First-principles data

| Compound | Symmetry | System | Theory | Result | measured |
|---|---|---|---|---|---|
| Na2TlNbO4 | I-42m | - | GW (G₀W₀@PBEsol) | calculated minimum direct band gap 4.949 eV | - |
| Mg1 Nb2 S4 | Pnnm | - | SOGGA | calculated minimum direct band gap 0.897 eV | - |
| Mg1 Se2 Zr1 | P6<sub>3</sub>/mmc | - | HSE | calculated minimum direct band gap 1.297 eV | - |
| Cd8 Mg2 S1 Se1 Te8 | P1 | at 6 GPa | r²SCAN | calculated minimum direct band gap 1.653 eV | - |
| Cd1 La2 O6 Pt1 | R-3 | +1.2% uniaxial strain along [1-100] | HSE | calculated minimum direct band gap 3.430 eV; ΔE vs. the undeformed cell 0.744 meV/atom; longitudinal stress in uniaxial tension (+) or compression (−) 1.541 GPa | - |
| C1 K1 N5 O2 | Cc | -1.5% biaxial strain in the (001) plane | HSE | calculated minimum direct band gap 4.371 eV; ΔE vs. the undeformed cell 0.772 meV/atom; mean biaxial stress (tension positive) -0.288 GPa | - |
| Pb3MoO6 | C2/m | - | mBJ | calculated minimum direct band gap 1.646 eV | - |
| Ag1 K5 O2 Se1 | P4/mmm | -1% uniaxial strain along [001] | r2SCAN+rVV10 | calculated minimum direct band gap 1.835 eV | - |
| Mg1 O4 Sn3 | P4mm | at 2 GPa | HSE | calculated minimum direct band gap 2.404 eV | - |
| RuO4 | C2/c | -3% biaxial strain in the (100) plane | LMBJ | calculated minimum direct band gap 2.863 eV | - |
| Cd3 S2 Se4 Zn3 | Cm | - | HSE | calculated minimum direct band gap 2.043 eV | - |
| H1 Na1 Se1 | P4/nmm | - | r2SCAN+D4 | calculated minimum direct band gap 3.060 eV | - |
| MgCd3S4 | I-42m | - | CAM-B3LYP | calculated minimum direct band gap 5.293 eV | - |
| CaCdOS | P63mc | +1.5% uniaxial strain along [0001] | HSE | calculated minimum direct band gap 2.742 eV | - |
| wurtzite InP | P63mc | - | GLLB-SC | calculated minimum direct band gap 1.480 eV | InP (P63mc): band gap = 1.42 eV (nanostructure, 300 K, photoluminescence) |
| Cl4 Si1 | I-43m | - | QSGW | calculated minimum direct band gap 10.67 eV | - |
| BaSr2Mg3O6 | C2 | - | B3LYP | calculated minimum direct band gap 5.242 eV | - |
| F1 H3 Si1 | P2<sub>1</sub>/c | - | HSE06+D3 | calculated minimum direct band gap 7.640 eV | - |
| Ba3 O2 P2 Se6 | P-3m1 | - | HSE | calculated minimum direct band gap 1.993 eV | - |
| C2 Cl4 | P2<sub>1</sub>/c | at 2 GPa | SG4 | calculated minimum direct band gap 3.484 eV | - |
| Al1 Cs1 Mg1 P2 | C2/m | on the lattice of CsCdAlP2 | HSEsol | calculated minimum direct band gap 2.226 eV | - |
| C5H6N2O4 | P-1 | - | r2SCAN+D3(BJ)-ATM | calculated minimum direct band gap 3.618 eV | - |
| AgAlO2 | P63/mmc | +2.4% biaxial strain in the (11-20) plane, other dimensions held | LDA | calculated minimum direct band gap 2.227 eV | - |
| Cd3 S3 Te1 Zn1 | P3m1 | +2% uniaxial strain along [11-20], other dimensions held | HSE | calculated minimum direct band gap 0.600 eV | - |